DFT-LDA run on Cd4SnTe5 (R-3m, #166) finished: density of states within about 0.2 eV of the Fermi level = 0.218 states/eV per atom
r²SCAN run on stannite-type Cu2CdSnSe4, ε_[100] = -1%, uniaxial finished: lattice constant c = 11.52 Å, density = 5.702 g/cm³, mean distance to the nearest neighbour = 2.471 Å, shortest distance from Cu to its first shell of neighbours = 2.420 Å, longest distance from Cu to its first shell of neighbours = 2.421 Å, mean transverse strain = 0.410 % [experiment: unstrained Cu2CdSnSe4 (stannite, I-42m): a = 5.829, c = 11.404 Å (ceramic, 300 K, powder XRD); unstrained Cu2CdSnSe4 (tetragonal, I-42m): density 5.77 g/cm³ (calculated from lattice parameters, X-ray)]
HSE run on MgYRh2Si2 (P-3m1, #164) finished: elastic constant C33 = 179.1 GPa, elastic constant C44 = 65.88 GPa, Poisson's ratio (Hill average) = 0.267, longitudinal speed of sound in a polycrystal = 5.837 km/s, transverse speed of sound in a polycrystal = 3.292 km/s, elastic Debye temperature = 427.0 K
HSE run on InBPAs (R3m, #160), cell parameters taken from GaBPAs finished: calculated band gap = 0.00 eV